Q: What does rev-vdW-DF2 give for thallium lead triiodide (Cmcm, #63)?
A: The volume is 41.1 Å³/atom.
In experiments on it, the volume is 40.81 Å³/atom (diffraction).

Q: What does r2SCAN+D3 give for C14 HfAl2 (P63/mmc, #194)?
A: The volume is 16.8 Å³/atom.

Q: What does GGA-PBEsol give for bixbyite indium sesquioxide?
A: The energy of formation is -1.66 eV/atom.
In experiments on In2O3 (Ia-3), the formation enthalpy is -221.3 kcal/mol (298 K).

Task: estimate the HSE06+D3 result for orthorhombic silicon monophosphide (Cmc21, #36).
Answer: calculated band gap 1.54 eV
In experiments on it, the band gap is 1.71 eV.